Calculated properties

With PET-OMat-S (machine-learned potential), we obtain for AgAuSn2 [P-3m1] a volume of 24 Å3/atom.
With MACE-MPA-0+D3(BJ) (machine-learned potential), we obtain for Lu2InGaSe6 [P-6m2] (remark: without LO-TO splitting) a maximum zone-center phonon frequency (no LO-TO splitting) of 250 cm-1.
Calculations on KLiNb2O6 [R3m] (-0.8% biaxial strain in the (0001) plane) with DFT-PBEsol yield a calculated band gap E$_g$ of 2.1 eV.
With DFT-PBE, we obtain for Mg$_2$Ni [P6$_2$22, no. 180] (at 20 GPa) a near-Fermi-level density of states (DOS, window half-width ≈ 0.4 eV) of 0.424 states/eV per atom.
With MACE-MPA-0 (machine-learned potential), we obtain for V$_2$CO [R$\bar{3}$m, no. 166] (+1% biaxial strain in the (0001) plane) a total energy per atom referenced to zero strain of 1.959 meV/atom and an average in-plane stress (tensile positive) of 2.871 GPa.
With rev-vdW-DF2, we obtain for Sn$_2$SbS$_2$I$_3$ [Cmcm, no. 63] (+3% biaxial strain in the (010) plane, other dimensions held) an average nearest-neighbour interatomic distance of 2.923 Å, a shortest center-to-vertex distance in the S coordination polyhedron of 2.627 Å and a maximum first-shell S–neighbour separation r$_{max}$ of 2.904 Å.
Calculations on LuIn3 [Pm-3m] with DFT-PBEsol (remark: doubtful) yield a ⟨v$_F$⟩ of 7.275 10⁵ m/s.
Calculations on Be$_2$RuPt [P4/mmm, no. 123] with r2SCAN+rVV10 (remark: doubtful: it includes the strain energy of another functional's geometry) yield a formation energy per atom of -0.5 eV/atom.
Calculations on a 2D sheet of zirconium ditelluride with DFT-PBEsol yield a lowest zone-centre optic mode frequency (negative when imaginary) of 97.46 cm-1.
With PBE+D3(BJ), we obtain for W$_3$ReSSe$_7$ [P3m1, no. 156] a theoretical density of 9.488 g/cc, an average nearest-neighbour interatomic distance of 2.511 Å, a unit cell dimension a of 3.247 Å, a unit cell dimension c of 25.36 Å and a ⟨d⟩ from the Re site to its 6 NNs of 2.529 Å.
With DFT-PBEsol, we obtain for PdRuSi [P-62m] a volume of 14 Å3/atom.
Calculations on Zr2Ti4NbN7 [R-3m] (+0.5% biaxial strain in the (0001) plane) with DFT-PBE yield a unit cell dimension a of 3.111 Å, a unit cell dimension c of 52.88 Å, a theoretical density of 6.346 g/cc, an average nearest-neighbour interatomic distance of 2.183 Å, a shortest center-to-vertex distance in the Zr coordination polyhedron of 2.249 Å and a maximum first-shell Zr–neighbour separation r$_{max}$ of 2.259 Å.
Calculations on ordered PtGe$_{0.125}$Si$_{0.875}$ [Cm, no. 8] (+1% biaxial strain in the (010) plane) with DFT-PBE yield a calculated band gap E$_g$ of 0.0 eV.
With PET-MAD-S 1.6 (machine-learned potential), we obtain for Tl$_3$ClBr$_2$ [P$\bar{6}$m2, no. 187] (+2.4% biaxial strain in the (0001) plane, other dimensions held) (remark: without LO-TO splitting) a maximum zone-center phonon frequency (no LO-TO splitting) of 129 cm-1.
Calculations on a 2D sheet of Sn$_3$PbS$_2$Se$_2$ (+0.75% biaxial strain in its plane) with DFT-PBEsol (remark: doubtful) yield an electron affinity (EA) of 3.4 eV.
Calculations on CdZn$_2$Se$_3$ [P6$_3$mc, no. 186] with DFT-PBE yield a total energy minus that of the P3m1 configuration in which 33% of pairs are unlike of 0.018 meV/atom.
With DFT-PBE, we obtain for Sc$_2$AlN$_3$ [P$\bar{3}$m1, no. 164] an elastic stiffness constant C$_{33}$ of 463.2 GPa and an elastic stiffness constant C$_{44}$ of 133.6 GPa.
Calculations on Mg$_2$CdSe$_2$S [Cmc2$_1$, no. 36] with DFT-r2SCAN yield a formation energy per atom of -1.3 eV/atom.
With DFT-PBE, we obtain for ZrTaSi$_2$ [R$\bar{3}$m, no. 166] (on the lattice of TiTaSi2) a near-Fermi-level density of states (DOS, window half-width ≈ 0.2 eV) of 0.553 states/eV per atom, a ⟨v$_F$⟩ of 4.336 10⁵ m/s, a free-carrier plasma energy averaged over all directions of 4.559 eV, a Drude ħω_p (ab-plane component) of 4.672 eV, a c-axis unscreened plasma energy of 4.323 eV and a direction-averaged ρλ of 11.88 10⁻¹⁶ Ω m².
With DFT (LDA), we obtain for Ni$_2$NCl [P$\bar{4}$m2, no. 115] a near-Fermi-level density of states (DOS, window half-width ≈ 0.2 eV) of 0.538 states/eV per atom, a ⟨v$_F$⟩ of 1.462 10⁵ m/s, an elastic stiffness constant C$_{11}$ of 219.7 GPa, an elastic stiffness constant C$_{12}$ of 37.97 GPa, an elastic stiffness constant C$_{13}$ of 124.3 GPa and an elastic stiffness constant C$_{33}$ of 315.7 GPa.
Calculations on CdNiF$_4$ [I4/mcm, no. 140] with PBE+U yield a net spin moment of 0.3 μB per atom.
Calculations on ordered Cd$_{0.5}$Hg$_{0.5}$S [P$\bar{4}$m2, no. 115] with DFT-PBEsol yield a volume of 25 Å3/atom.
With AM05, we obtain for wurtzite copper iodide (+2% uniaxial strain along [0001]) a calculated smallest direct gap of 1.187 eV. Experiment gives unstrained CuI (F-43m) a band gap of 2.95 eV (298 K).
Calculations on rocksalt sodium chloride with PET-OMAD-S (machine-learned potential) yield a volume of 22 Å3/atom. In experiments on NaCl (Fm-3m), the volume is 22.42 Å³/atom (295 K, diffraction).
With PW91, we obtain for TaGe2 [Pnma] (remark: doubtful: it includes the strain energy of another functional's geometry) a formation energy per atom of -0.1 eV/atom.
With PBE0@PBE, we obtain for monoclinic Y2O3 [C2/m] a calculated smallest direct gap of 6.718 eV. When Y2O3 (Ia-3) is measured, the band gap is 5.6 eV (approximate).
With DFT-PBE, we obtain for alpha-silicon nitride [P31c, no. 159] (-2.4% biaxial strain in the (0001) plane) an out-of-plane strain normal to (0001) of 1.431 %.
Calculations on ordered W$_{0.25}$Mo$_{0.75}$S$_{1.25}$Se$_{0.75}$ [Pm, no. 6] (+3% uniaxial strain along [010], other dimensions held) with PBE+D3(BJ) yield a lowest zone-centre optic mode frequency (negative when imaginary) of 28.30 cm-1, an average electronic part of the relative permittivity of 13.11 and a mean long-wavelength refractive index of 3.620.
Calculations on a 2D sheet of BiSbTe$_3$ (-0.5% biaxial strain in its plane) with DFT-PBEsol (remark: without LO-TO splitting) yield a maximum zone-center phonon frequency (no LO-TO splitting) of 173 cm-1.
With DFT-r2SCAN, we obtain for SrLa$_2$Hf$_3$O$_9$ [P$\bar{3}$m1, no. 164] a near-Fermi-level density of states (DOS, window half-width ≈ 0.4 eV) of 0.414 states/eV per atom.
Calculations on PbSrHfSnO$_6$ [Pmmm, no. 47] (at 6 GPa) with DFT-PBE yield a unit cell dimension a of 4.106 Å, a b-axis lattice constant of 5.760 Å, a unit cell dimension c of 5.770 Å, a theoretical density of 8.373 g/cc, an average nearest-neighbour interatomic distance of 2.205 Å and a shortest center-to-vertex distance in the O coordination polyhedron of 2.030 Å.
With SevenNet-0 (machine-learned potential), we obtain for Mn$_6$AgZnN$_2$ [P4/mmm, no. 123] a volume of 12 Å3/atom.